Computed values

Task: estimate the MACE-MPA-0 (machine-learned potential) result for Na3As in Fm-3m, cubic (remark: without LO-TO splitting).
Answer: highest phonon wavenumber at q = 0 (without LO–TO splitting) 180 cm-1

Q: What does r²SCAN give for ordered Si0.5Ge0.5 in I-4m2, tetragonal (uniaxial [110] strain of +3%) (remark: without LO-TO splitting)?
A: The highest phonon wavenumber at q = 0 (without LO–TO splitting) is 470 cm-1.
Experimentally, Si0.5Ge0.5 (diamond-type random alloy, Fd-3m) has a highest zone-centre phonon of 490 cm⁻¹ (film, 300 K, Raman scattering).

Q: What does GGA-PBE give for ScAlN2 in R-3m (remark: without LO-TO splitting)?
A: The highest phonon wavenumber at q = 0 (without LO–TO splitting) is 726 cm-1.

Q: What does SevenNet-l3i5 (machine-learned potential) give for BaAl2ZrS6 in I-42m, tetragonal (remark: without LO-TO splitting)?
A: The highest phonon wavenumber at q = 0 (without LO–TO splitting) is 356 cm-1.